DFT results

monoclinic In3GaTeS3 [Pm], +1% biaxial strain parallel to (001), zero out-of-plane strain
functional: HSE06
calculated band gap: 1.85 eV

rhombohedral germanium carbide [R3m]
functional: HSE06
calculated band gap: 2.89 eV

CrHfF6 [I4/mmm], at 6 GPa
functional: CAM-B3LYP
remark: doubtful
calculated band gap: 6.42 eV

tetragonal Re6IrCo [P4/mmm]
functional: PBEsol
calculated band gap: 0.00 eV

monoclinic VMo3B4 [Pm]
functional: PBEsol
calculated band gap: 0.00 eV

cubic cobalt [P4132]
functional: PBEsol
calculated band gap: 0.00 eV
measured: Co (P63/mmc): band gap 0 eV (a metal, no gap)

orthorhombic Sn2Ge3Se2Te3 [Imm2], uniaxial [001] strain of -1.5%
functional: HSE06
calculated band gap: 0.20 eV

orthorhombic C2H10N2Te5 [P21212]
functional: HSE06+D3(BJ)
calculated band gap: 0.00 eV

tetragonal HfMn2P2 [I4/mmm]
functional: HSE06
calculated band gap: 0.00 eV

orthorhombic Al2Ge3 [Fmmm]
functional: TM
calculated band gap: 0.00 eV

SrPdBr6 [R-3], +2% uniaxial strain along [1-100], other dimensions held
functional: HSE06
calculated band gap: 1.86 eV

tetragonal LaScAl2O6 [P4/mmm], P = 3 GPa
functional: r2SCAN
calculated band gap: 2.40 eV

tetragonal CuTi4Al5 [P4/mmm], under +2.25% shear between [001] and [110]
functional: r2SCAN
calculated band gap: 0.00 eV

cubic zirconium dodecaboride [Fm-3m], (001)-plane biaxial strain: -1%
functional: HSE06
calculated band gap: 0.00 eV
measured: unstrained ZrB12 (Fm-3m): band gap 0 eV (a metal, no gap)

rhombohedral Ge6SnTe8 [R-3], under +0.75% shear between [11-20] and [0001]
functional: HSE06
calculated band gap: 0.24 eV

Na2UO4 [Pbam], +4.5% shear strain between [010] and [100]
functional: DD-r2SCANH+SOC
calculated band gap: 4.83 eV

Cd2Hg2S3Se [Pm], -2.25% biaxial strain in the (010) plane
functional: rSCAN
calculated band gap: 0.43 eV

orthorhombic Li3CuI4 [Amm2]
functional: PBEsol+U
calculated band gap: 3.11 eV

cubic TaRu3 [Pm-3m]
functional: r2SCAN+SOC
calculated band gap: 0.00 eV

orthorhombic Rb2Cu2STe [Amm2]
functional: PBE0
calculated band gap: 3.24 eV

rhombohedral V2Co3NiSi6 [R3m]
functional: PBEsol
calculated band gap: 0.00 eV

orthorhombic FePt6Pd [Pmm2], same cell size and shape as FeCo6Pd
functional: HISS
calculated band gap: 0.00 eV

Hf2ZrTiN4 [Pmmm]
functional: HSE06
calculated band gap: 0.00 eV

tetragonal barium fluoride [P4/nmm], uniaxial [110] strain of -1.5%
functional: HSE06
calculated band gap: 8.47 eV
measured: unstrained BaF2 (Fm-3m): band gap 10.6 eV